First-principles data

Calculations on hexagonal Hf₂N₂Se [P6₃/mmc] (-0.8% (0001) biaxial strain) with MS0 yield a V/N of 15 Å³/atom. Calculations on Mn2Pd4InSn [R-3m] (no spin) with GGA-PBEsol yield a V/N of 15 Å³/atom. Experimentally, ZrGa3 (I4/mmm) has a volume of 17.21 Å³/atom (diffraction). Calculations on ZrGa3 [I4/mmm] with r²SCAN yield a V/N of 17 Å³/atom. With CHGNet 0.3.0 (machine-learned potential), we obtain for ilmenite zinc metastannate ([0001] axis strained uniaxially by -3%) a V/N of 12 Å³/atom. With GGA-PBEsol, we obtain for ZrTaCoNi3 [Cm] (Cm order with 42% unlike pairs) a V/N of 13 Å³/atom. Calculations on trigonal Mo₃Nb₄Ru₂ [P3̄m1] with GGA-PBEsol yield a V/N of 16 Å³/atom. Calculations on monoclinic Ag₂MgS₂Se₂Si [C2] with PET-MAD-S 1.6 (machine-learned potential) yield a V/N of 23 Å³/atom. Calculations on triclinic Ag₃Co₃NiRu [P1] (P1-ordered, unlike-pair fraction 40%) with GGA-PBEsol yield a V/N of 13 Å³/atom. Calculations on triclinic C₁₀CdMn₂O₁₀ [P1̄] with rVV10 yield a V/N of 15 Å³/atom. Calculations on Sn3Si2GeN8 [Cm] (at 10 GPa) with r2SCAN+D3(BJ) yield a V/N of 10 Å³/atom. With r²SCAN, we obtain for orthorhombic MoNb [Cmmm] a V/N of 17 Å³/atom. Measurements on unstrained Ta2B (I4/mcm) find a volume of 13.56 Å³/atom (diffraction). Calculations on Ta2B [I4/mcm] (+3% uniaxial strain along [100]) with PET-OMat-S (machine-learned potential) yield a V/N of 14 Å³/atom. Calculations on rhombohedral F₆PbRe [R3̄m] with TM yield a V/N of 14 Å³/atom. Calculations on Hf6GeSi [Pm-3] with r²SCAN yield a V/N of 20 Å³/atom. With GGA-PBEsol, we obtain for orthorhombic In₂MgN₄Sn [Pmm2] a V/N of 14 Å³/atom. With CHGNet 0.3.0 (machine-learned potential), we obtain for orthorhombic AuCa₂Pt [Amm2] a V/N of 25 Å³/atom. Calculations on monoclinic As₃CuGe₂ [Cc] (2 GPa) with r²SCAN yield a V/N of 21 Å³/atom. With PET-OMAD-S+D3(BJ) (machine-learned potential), we obtain for Mg2Cd2ZnS5 [P1] (P1 order with 60% unlike pairs) a V/N of 22 Å³/atom. Calculations on hexagonal Al₃BCo₆Y₂ [P6̄m2] ([0001] axis strained uniaxially by -1%) with GGA-PBEsol yield a V/N of 13 Å³/atom. Calculations on Pd2Co13 [P-1] with r²SCAN yield a V/N of 11 Å³/atom. With HSE, we obtain for orthorhombic Cu₄Zn₃ [Immm] a V/N of 13 Å³/atom. With HSE06+D3(BJ), we obtain for Mo2NbSnS8 [Amm2] (-2.4% uniaxial strain along [001]) a V/N of 18 Å³/atom. Calculations on rhombohedral Al₃GaInSb₅ [R3m] (+1.5% (0001) biaxial strain) with HSE yield a V/N of 31 Å³/atom. With r²SCAN, we obtain for BaSrTiRuO6 [F-43m] (+4.5% uniaxial strain along [111]) a V/N of 13 Å³/atom. With r²SCAN, we obtain for hexagonal Cu₃Fe₂Ge [P6₃/mmc] a V/N of 12 Å³/atom. With HSE06+D3, we obtain for Xe [R-3m] (at 4 GPa) a V/N of 43 Å³/atom. As measured, Na3TaF8 (C2/c) at ambient pressure has a volume of 12.42 Å³/atom (diffraction). With LDA, we obtain for Na3TaF8 [C2/c] (at 8 GPa) a V/N of 10 Å³/atom. Experimentally, CoAs (Cmcm) has a volume of 13.43 Å³/atom (diffraction). With GGA-PBEsol, we obtain for NiAs-type cobalt arsenide a V/N of 13 Å³/atom. With rev-vdW-DF2, we obtain for monoclinic ClCuI [P2₁/m] a V/N of 24 Å³/atom. When NbTe2 (C2/m) is measured, the volume is 26.20 Å³/atom (diffraction). With rev-vdW-DF2, we obtain for monoclinic NbTe2 [C2/m] a V/N of 26 Å³/atom. With r²SCAN, we obtain for tetragonal Fe₆GaTl [P4/mmm] (+1.5% (001) biaxial strain) a V/N of 13 Å³/atom. With r²SCAN, we obtain for orthorhombic Cd₃MgO₄ [Pmmm] (+1.5% (001) biaxial strain) a V/N of 13 Å³/atom.